Within GGA-PBEsol, Mg3Al2O6 (magnesium aluminum oxide) in R3m, #160 is found to have an elastic modulus C13 of 96.62 GPa, an elastic modulus C33 of 283.4 GPa, an elastic modulus C44 of 52.26 GPa, a ν (Hill average) of 0.347, a polycrystalline P-wave velocity of 8.566 km/s and an isotropic aggregate V_S of 4.149 km/s. Experimentally, SiO2 (P42/mnm) at ambient pressure has a C33 of 762 GPa (single crystal, Brillouin scattering). Experimentally, SiO2 (stishovite (rutile structure), P42/mnm) at ambient pressure has a C13 of 203 GPa (298 K) and a C44 of 252 GPa (298 K). stishovite (SiO2) in P42/mnm, #136 (at 8 GPa) was studied in PBE+D3(BJ), where its elastic modulus C13 equals 200.2 GPa, its elastic modulus C33 equals 752.7 GPa and its elastic modulus C44 equals 256.0 GPa. Within GGA-PBEsol, VZrCN in P4/mmm, #123 (remark: doubtful) is found to have an elastic modulus C13 of 118.2 GPa, an elastic modulus C33 of 497.0 GPa, an elastic modulus C44 of 145.4 GPa, a ν (Hill average) of 0.232, a polycrystalline P-wave velocity of 8.823 km/s and an isotropic aggregate V_S of 5.213 km/s. PdBr2 (palladium bromide) in R-3m, #166 (at the lattice parameters of NiBr2) was studied in DFT-LDA, where its elastic modulus C13 equals 37.31 GPa, its elastic modulus C33 equals 53.57 GPa, its elastic modulus C44 equals 7.16 GPa and its ν (Hill average) equals 0.406. Within RPBE, Ag3IBr2 in P-3m1 is found to have an elastic modulus C13 of 23.96 GPa, an elastic modulus C33 of 33.27 GPa and an elastic modulus C44 of 8.33 GPa. Within GGA-PBE, IrOTe in P3m1, #156 is found to have an elastic modulus C13 of 36.83 GPa, an elastic modulus C33 of 54.68 GPa, an elastic modulus C44 of 15.21 GPa, a ν (Hill average) of 0.424, a polycrystalline P-wave velocity of 2.636 km/s and an isotropic aggregate V_S of 0.955 km/s. Li2BiNbO6 (lithium bismuth niobium oxide) in R-3, #148 was studied in r2SCAN meta-GGA, where its elastic modulus C13 equals 98.71 GPa, its elastic modulus C33 equals 227.7 GPa, its elastic modulus C44 equals 98.90 GPa, its ν (Hill average) equals 0.242, its polycrystalline P-wave velocity equals 6.372 km/s and its isotropic aggregate V_S equals 3.716 km/s. Within GGA-PBE, Al2CS in R3m is found to have an elastic modulus C13 of 30.37 GPa, an elastic modulus C33 of 140.3 GPa and an elastic modulus C44 of 42.30 GPa. α-MoB2 was studied in GGA-PBEsol, where its elastic modulus C13 equals 246.2 GPa, its elastic modulus C33 equals 412.2 GPa, its elastic modulus C44 equals 161.4 GPa, its ν (Hill average) equals 0.274, its polycrystalline P-wave velocity equals 8.529 km/s and its isotropic aggregate V_S equals 4.755 km/s. Within r2SCAN meta-GGA, AlB2-type YB2 in P6/mmm is found to have an elastic modulus C13 of 78.61 GPa, an elastic modulus C33 of 353.0 GPa, an elastic modulus C44 of 167.2 GPa, a ν (Hill average) of 0.141, a polycrystalline P-wave velocity of 8.657 km/s and an isotropic aggregate V_S of 5.596 km/s. Al3P2As in P3m1, #156 was studied in GGA-PBEsol, where its elastic modulus C13 equals 43.67 GPa, its elastic modulus C33 equals 157.7 GPa, its elastic modulus C44 equals 38.36 GPa, its ν (Hill average) equals 0.273, its hardness (Vickers, empirical estimate) equals 6.589 GPa and its polycrystalline P-wave velocity equals 7.024 km/s. MgCdZnSe3 (magnesium cadmium zinc selenide) in P3m1, #156 was studied in GGA-PBEsol, where its elastic modulus C13 equals 36.52 GPa, its elastic modulus C33 equals 90.80 GPa, its elastic modulus C44 equals 15.09 GPa, its ν (Hill average) equals 0.350, its polycrystalline P-wave velocity equals 4.035 km/s and its isotropic aggregate V_S equals 1.940 km/s. Within GGA-PBEsol, the Al-W-Mo compound AlWMo in I4mm, #107 is found to have an elastic modulus C13 of 154.2 GPa, an elastic modulus C33 of 305.5 GPa, an elastic modulus C44 of 93.80 GPa, an orientationally averaged unscreened plasma frequency of 4.823 eV, an ω_p (basal plane) of 4.370 eV and an intraband plasma energy for polarisation parallel to the c axis of 5.621 eV. Within GGA-PBE, YLuAl2O6 (yttrium lutetium aluminum oxide) in P-3m1, #164 is found to have an elastic modulus C13 of 143.4 GPa, an elastic modulus C33 of 273.1 GPa, an elastic modulus C44 of 129.6 GPa, a ν (Hill average) of 0.288, a polycrystalline P-wave velocity of 7.074 km/s and an isotropic aggregate V_S of 3.857 km/s. In3AlGa2P6 (indium aluminum gallium phosphide) in P31m, #157 was studied in GGA-PBEsol, where its elastic modulus C13 equals 38.56 GPa, its elastic modulus C33 equals 157.0 GPa, its elastic modulus C44 equals 31.69 GPa, its ν (Hill average) equals 0.279, its hardness (Vickers, empirical estimate) equals 5.807 GPa and its polycrystalline P-wave velocity equals 5.435 km/s. Within PBE+D3(BJ), Al4TeSeS2 in P3m1 is found to have an elastic modulus C13 of 10.78 GPa, an elastic modulus C33 of 34.92 GPa and an elastic modulus C44 of 9.19 GPa. Within PBE+D3(BJ), Sc2S2Se in P-3m1, #164 is found to have an elastic modulus C13 of 14.15 GPa, an elastic modulus C33 of 39.91 GPa, an elastic modulus C44 of 0.65 GPa and a ν (Hill average) of 0.417. the Pd-Zn compound PdZn3 in P-6m2, #187 was studied in DFT-LDA, where its elastic modulus C13 equals 109.8 GPa, its elastic modulus C33 equals 248.7 GPa, its elastic modulus C44 equals 59.09 GPa, its ν (Hill average) equals 0.338, its polycrystalline P-wave velocity equals 4.870 km/s and its isotropic aggregate V_S equals 2.407 km/s. Within r2SCAN meta-GGA, ScCu2InO4 (scandium copper indium oxide) in P-3m1, #164 is found to have an elastic modulus C13 of 108.1 GPa, an elastic modulus C33 of 373.6 GPa, an elastic modulus C44 of 19.94 GPa, a ν (Hill average) of 0.361, a polycrystalline P-wave velocity of 6.082 km/s and an isotropic aggregate V_S of 2.834 km/s. Within GGA-PBEsol, MgZnSe2 in P3m1 is found to have an elastic modulus C13 of 36.32 GPa, an elastic modulus C33 of 98.20 GPa, an elastic modulus C44 of 14.92 GPa, a ν (Hill average) of 0.344, a polycrystalline P-wave velocity of 4.361 km/s and an isotropic aggregate V_S of 2.128 km/s. ordered Hg0.5Zn0.5S in P3m1, #156 was studied in GGA-PBEsol, where its elastic modulus C13 equals 47.61 GPa, its elastic modulus C33 equals 128.3 GPa, its elastic modulus C44 equals 19.88 GPa, its ν (Hill average) equals 0.348, its polycrystalline P-wave velocity equals 3.948 km/s and its isotropic aggregate V_S equals 1.907 km/s. Within rev-vdW-DF2, TiAlC2 (titanium aluminum carbide) in P4/mmm, #123 is found to have an elastic modulus C13 of 126.1 GPa, an elastic modulus C33 of 367.9 GPa, an elastic modulus C44 of 86.51 GPa, a ν (Hill average) of 0.283, a polycrystalline P-wave velocity of 9.420 km/s and an isotropic aggregate V_S of 5.185 km/s. ordered CdS0.5Te0.5 in R-3m, #166 was studied in GGA-PBEsol, where its elastic modulus C13 equals 52.36 GPa, its elastic modulus C33 equals 99.71 GPa, its elastic modulus C44 equals 32.25 GPa, its ν (Hill average) equals 0.329, its polycrystalline P-wave velocity equals 3.864 km/s and its isotropic aggregate V_S equals 1.952 km/s. Within DFT-LDA, KAlF4 in I-4m2 is found to have an elastic modulus C13 of 24.48 GPa, an elastic modulus C33 of 48.50 GPa and an elastic modulus C44 of 19.34 GPa. Pb2SbF in P4/mmm was studied in GGA-PBEsol, where its elastic modulus C13 equals 29.64 GPa, its elastic modulus C33 equals 55.78 GPa, its elastic modulus C44 equals 25.53 GPa, its ν (Hill average) equals 0.305, its polycrystalline P-wave velocity equals 3.011 km/s and its isotropic aggregate V_S equals 1.595 km/s. Mg3ZnSe4 in P-6m2 was studied in GGA-PBEsol, where its elastic modulus C13 equals 32.84 GPa, its elastic modulus C33 equals 84.15 GPa and its elastic modulus C44 equals 25.95 GPa. InNaS (indium sodium sulfide) in P4/mmm, #123 was studied in GGA-PBE, where its elastic modulus C13 equals -1.43 GPa, its elastic modulus C33 equals 99.96 GPa, its elastic modulus C44 equals 7.04 GPa, its ν (Hill average) equals 0.249, its polycrystalline P-wave velocity equals 3.449 km/s and its isotropic aggregate V_S equals 1.995 km/s. Ga4TeSe2S in P3m1, #156 was studied in PBE+D3(BJ), where its elastic modulus C13 equals 10.58 GPa, its elastic modulus C33 equals 37.28 GPa, its elastic modulus C44 equals 9.61 GPa and its ν (Hill average) equals 0.244. Within GGA-PBEsol, ordered ZnSe0.25Te0.75 in P3m1, #156 is found to have an elastic modulus C13 of 29.40 GPa, an elastic modulus C33 of 105.7 GPa, an elastic modulus C44 of 20.01 GPa, a ν (Hill average) of 0.300, a polycrystalline P-wave velocity of 3.881 km/s and an isotropic aggregate V_S of 2.073 km/s. HfWC2 (hafnium tungsten carbide) in P4/mmm, #123 was studied in GGA-PBEsol, where its elastic modulus C13 equals 116.2 GPa, its elastic modulus C33 equals 754.4 GPa, its elastic modulus C44 equals 182.4 GPa, its ν (Hill average) equals 0.229, its polycrystalline P-wave velocity equals 6.460 km/s and its isotropic aggregate V_S equals 3.831 km/s. TiNbRu2 in P4/mmm was studied in GGA-PBE, where its elastic modulus C13 equals 179.0 GPa, its elastic modulus C33 equals 314.2 GPa, its elastic modulus C44 equals 85.39 GPa, its orientationally averaged unscreened plasma frequency equals 4.691 eV, its ω_p (basal plane) equals 4.989 eV and its ⟨ρλ⟩ (orientational average) equals 9.790 10⁻¹⁶ Ω m². Within r2SCAN meta-GGA, Na4LiH5 in I4/mmm is found to have an elastic modulus C13 of 12.61 GPa, an elastic modulus C33 of 52.03 GPa and an elastic modulus C44 of 26.20 GPa.